Within PBEsol, a neutral N interstitial in D019 WIr3 (P63/mmc) (24-atom cell) is found to have a near-Fermi-level density of states (DOS, window half-width ≈ 0.4 eV) of 0.596 states/eV per atom. Within r2SCAN+SOC, KGdTe2 (R-3m) (remark: doubtful) is found to have a maximum local spin moment of 6.747 Bohr magnetons and a largest orbital moment magnitude on any atom of 0.008 Bohr magnetons. A neutral Cs vacancy (V_Cs) in Cs2MgPb (Cmcm) (32-atom cell, chemical potentials of the pure elements) was studied in MS1 (remark: doubtful: it includes the strain energy of another functional's geometry), where its formation energy E_f equals 1.0 eV. Within PBEsol, Rh4Bi3PS4 (R3) is found to have a formation energy per atom of -0.5 eV/atom. Zn substituting for Mn in MnAl12 (Im-3) (1 in 4) was studied in r2SCAN, where its ΔE_sub equals 2.3 eV. The (010) surface of trilithium tantalate (Li3TaO4) (C2/m) (4.6 Å thick film) was studied in PBEsol, where its calculated minimum direct energy gap equals 1.008 eV. As measured, bulk Li3TaO4 (alloy, Fm-3m) has a smallest direct gap of 4.95 eV (diffuse reflectance). Rh3Cu (100) (I4/mmm) (9.3 Å thick film) was studied in r2SCAN, where its near-Fermi-level density of states (DOS, window half-width ≈ 0.2 eV) equals 1.671 states/eV per atom. A (010) film of W2MoVO8 (thickness ≈ 10 Å, indices referred to the ordered cell) was studied in HSE06 (remark: doubtful), where its calculated band gap equals 0.0 eV.